Calculated properties

compound	symmetry	system	functional	remark	result	measured
Zr2SiN4	I-42d	-	PET-MAD-S 1.6 (machine-learned potential)	-	lowest optical phonon frequency at Γ (imaginary shown as negative) 134.4 cm-1	-
SnPbBa2O6	P4/mmm	ε_biax = +3% in the (001) plane	PBE	-	ε_zz (z normal to the (001) plane) -1.423 %	-
SnTa3S8	-	2D slab, constrained to the Ti3SnS8 lattice	optB86b-vdW	-	work function φ 5.24 eV	-
ordered W0.5Mo0.5S2	R3m	-	PBE+D3(BJ)	-	a 3.154 Å; lattice parameter c 36.07 Å; volumetric mass density 6.539 g/cc; average nearest-neighbour interatomic distance 2.403 Å; shortest S–neighbor distance in the first coordination shell 2.399 Å; maximum distance from S to its first-shell neighbors 2.407 Å	-
tetragonal TiBaO3	-	-2% [100] uniaxial strain	rigid-ion Morse (force field)	doubtful	mean atomic volume 12.8 Å3/atom	unstrained TiBaO3 (P4mm): volume 12.81 Å³/atom (298 K, diffraction)
MnFePd6	Fm-3m	+3% biaxial strain in the (001) plane, other dimensions held	PBE	-	magnetic moment per atom 1.12 μB/atom	-
TiFe	Pm-3m	at 8 GPa	PBE	-	a 2.916 Å; volumetric mass density 6.945 g/cc; average nearest-neighbour interatomic distance 2.525 Å; shortest Ti–neighbor distance in the first coordination shell 2.525 Å; maximum distance from Ti to its first-shell neighbors 2.525 Å; (V − V_0)/V_0 -3.796 %	TiFe (CsCl type, Pm-3m) at ambient pressure: density 6.5 g/cm³; TiFe (Pm-3m) at ambient pressure: a = 2.976 Å
ordered CdSe0.5Te0.5	R3m	under biaxial strain of +3% in the (0001) plane, other dimensions fixed	PBEsol	without LO-TO splitting	top zone-centre optical mode 163 cm-1	-
Fe2Zr2AsI	R3m	sheared by +2.4% between the [1-100] and [0001] axes	PBE	-	average nearest-neighbour interatomic distance 2.526 Å; shortest As–neighbor distance in the first coordination shell 2.565 Å; maximum distance from As to its first-shell neighbors 2.932 Å	-
delta-WN	-	-	r²SCAN	-	lowest optical phonon frequency at Γ (imaginary shown as negative) 473.3 cm-1	-
ordered Mg0.5Zn0.5Te	P3m1	-	PBE	-	bulk modulus B_0 38 GPa	-
alpha-Ta5Si3	-	ε_biax = +0.5% in the (110) plane	PBEsol	-	N(E) within ~0.4 eV of E_F 0.368 states/eV per atom; strain energy E_s 0.971 meV per atom; direction-averaged in-plane stress σ_ip (positive for tension) 2.138 GPa	-
HfTi3N4	P4/mmm	-0.5% biaxial strain in the (001) plane	GFN1-xTB (tight binding)	-	mean atomic volume 9.4 Å3/atom	-
PtIrCoRuSi8	Pmm2	-	PBE	-	N(E) within ~0.4 eV of E_F 0.351 states/eV per atom	-
Co3Nb	Pm-3m	constrained to the NbRu3 lattice	PBE	-	elastic tensor component C12 58.88 GPa; elastic tensor component C44 75.60 GPa; maximum local spin moment 0.845 μ_B; Poisson's ratio (Voigt–Reuss–Hill average) 0.234; longitudinal wave velocity of the polycrystalline aggregate 4.329 km/s; polycrystalline transverse sound velocity 2.552 km/s	-
B1 PbTe	-	-	LDA	without LO-TO splitting	top zone-centre optical mode 49 cm-1	highest zone-centre phonon 25.81 cm⁻¹ (rocksalt, single crystal, 100 K, inelastic neutron scattering)